monoclinic C13H14MnNO3 in C2, No. 5 by r2SCAN+rVV10 → mean atomic volume 9.1 Å³/atom
monoclinic C8H5NO6 in C2/c, No. 15 by r2SCAN+rVV10 → mean atomic volume 10.4 Å³/atom; vs measured: volume = 10.83 Å³/atom (150 K, diffraction)
monoclinic AgGa4Bi in C2/m, No. 12 by r2SCAN → mean atomic volume 21.1 Å³/atom
orthorhombic YAgGa2 in Cmcm, No. 63 by r2SCAN → mean atomic volume 19.3 Å³/atom
monoclinic Li4Cu3O6 in Cm, No. 8 by r2SCAN → mean atomic volume 10.1 Å³/atom
Nb3Ru3Ge2Si in P31m by r2SCAN → mean atomic volume 15.2 Å³/atom
orthorhombic La6YMg5 in Cmmm, No. 65 by r2SCAN → mean atomic volume 32.2 Å³/atom
tetragonal Ni12ZnAs3 in P4/mmm, No. 123 by r2SCAN → mean atomic volume 11.1 Å³/atom
Sc5IrBi2 in Pnma by r2SCAN → mean atomic volume 23.4 Å³/atom
cubic MgPdPtSn in F-43m, No. 216 by r2SCAN → mean atomic volume 16.7 Å³/atom
ZrAl3-type Pd3Tl in I4/mmm by r2SCAN → mean atomic volume 16.5 Å³/atom
CsBrF4 in Immm by r2SCAN → mean atomic volume 19.7 Å³/atom
orthorhombic Gd2YMg3AgAu2 in Amm2, No. 38 by r2SCAN → mean atomic volume 23.2 Å³/atom
SrNiCuSi2 in I-4m2 by r2SCAN → mean atomic volume 16.8 Å³/atom
tetragonal SrLaTi2O6 in I-42m, No. 121 by r2SCAN+U → mean atomic volume 12.1 Å³/atom
orthorhombic Ba4Pd3Ga in Pmm2, No. 25 by r2SCAN → mean atomic volume 32.3 Å³/atom